Computed values

cubic Ba₄Te₃Se [Pm-3m] was studied in rMS-RPBEl, where its formation energy from the elements equals -1.93 eV/atom.

hexagonal AuIn [P6₃/mmc] was studied in vdW-DF2 (remark: doubtful: it relaxed to a cell whose proportions differ from the given one's by over 8%), where its formation energy from the elements equals -0.15 eV/atom. Experiment gives AuIn (phase not stated) a formation enthalpy of -10.8 kcal/mol (298.15 K).

orthorhombic NaLi₂F₃ [Immm] was studied in r²SCAN, where its formation energy from the elements equals -3.05 eV/atom.

Within PET-MAD-S 1.6+D3(BJ) (machine-learned potential), trigonal HfTi₃Ge₂C₆ [P3m1] is found to have a formation energy from the elements of -0.06 eV/atom.

hexagonal La₂GaSn₂Ge [P-6m2] was studied in vdW-DF2 (remark: doubtful: it includes the strain energy of another functional's geometry), where its formation energy from the elements equals -0.34 eV/atom.

monoclinic MgHgZn₂TeSe₃ [Cm] was studied in r²SCAN, where its formation energy from the elements equals -0.76 eV/atom.

InGa2AlSb4 [C2/m] was studied in MACE-MPA-0 (machine-learned potential), where its formation energy from the elements equals 0.05 eV/atom.

LaYAuZn [F-43m] was studied in r²SCAN, where its formation energy from the elements equals -0.59 eV/atom.

Within LDA, tetragonal CaMg₂Pd₃ [P4/mmm] (remark: doubtful: it includes the strain energy of another functional's geometry) is found to have a formation energy from the elements of -0.66 eV/atom.

monoclinic In₂BNAs₂ [Cm] was studied in r2SCAN+SOC, where its formation energy from the elements equals -0.11 eV/atom.

cubic Cs₂SrCaBr₆ [Fm-3m] was studied in HSE06, where its formation energy from the elements equals -2.21 eV/atom.

L12 Pt₃Mg was studied in OFR2, where its formation energy from the elements equals -0.59 eV/atom. In the lab, it shows a formation enthalpy of -178 kJ/mol (powder, 298 K, solution calorimetry in tin).

triclinic Ag₄Pb₂S₂Te₃Se [P1] was studied in LDA, where its formation energy from the elements equals -0.06 eV/atom.

Within r²SCAN, tetragonal Rb₂Cd₂H₄ClF [I4/mmm] is found to have a formation energy from the elements of -0.77 eV/atom.

Within LDA, cubic Sc₄Si₃ [I-43d] (remark: doubtful: it includes the strain energy of another functional's geometry) is found to have a formation energy from the elements of -0.77 eV/atom.

Within MS2, rhombohedral Mg₂SnGeO₆ [R3] (remark: doubtful: it includes the strain energy of another functional's geometry) is found to have a formation energy from the elements of -2.31 eV/atom.

tetragonal SrAgLaIn [P4mm] was studied in LAK, where its formation energy from the elements equals -0.42 eV/atom.

tetragonal Y₃Zn₂In [P4/mmm] was studied in SevenNet-0 (machine-learned potential), where its formation energy from the elements equals -0.43 eV/atom.

Within PBEsol, monoclinic InAl₃N₃Sb [Pm] is found to have a formation energy from the elements of -0.52 eV/atom.

Within PBEsol, YCuTl5 [P4/mmm] is found to have a formation energy from the elements of -0.08 eV/atom.

orthorhombic LaNi₂PC [Cmcm] was studied in optPBE-vdW, where its formation energy from the elements equals -0.48 eV/atom.

cubic Pd₂Al₃Sn [Pn-3m] was studied in r²SCAN, where its formation energy from the elements equals -0.55 eV/atom.

Y4Si3Ge [Cm] was studied in MACE-MPA-0 (machine-learned potential), where its formation energy from the elements equals -0.86 eV/atom.

orthorhombic Sr₂Zn₃ [Immm] was studied in LDA, where its formation energy from the elements equals -0.18 eV/atom.

orthorhombic Pb₃HgSeTe₃ [Amm2] was studied in PBEsol, where its formation energy from the elements equals -0.30 eV/atom.

tetragonal Ta₂Rh [I4/mcm] was studied in vdW-DF-C09 (remark: doubtful: it includes the strain energy of another functional's geometry), where its formation energy from the elements equals -0.28 eV/atom.

Within LDA, tetragonal LaGa₃Al [I4mm] is found to have a formation energy from the elements of -0.49 eV/atom.

monoclinic MgVPO₂F₈ [Cm] was studied in HSE06+D3(BJ), where its formation energy from the elements equals -2.76 eV/atom.

Within LDA, monoclinic Au₂Al₂Se₃Te [C2] is found to have a formation energy from the elements of -0.40 eV/atom.

Within r²SCAN, tetragonal Sr₄GeTe₅ [I4/mmm] is found to have a formation energy from the elements of -1.57 eV/atom.

trigonal La₂Ag₂SiZn [P3m1] was studied in optB88-vdW (remark: doubtful: it includes the strain energy of another functional's geometry), where its formation energy from the elements equals -0.40 eV/atom.

Within HSE06, tetragonal BeZn₃Se₄ [I-42m] is found to have a formation energy from the elements of -0.88 eV/atom.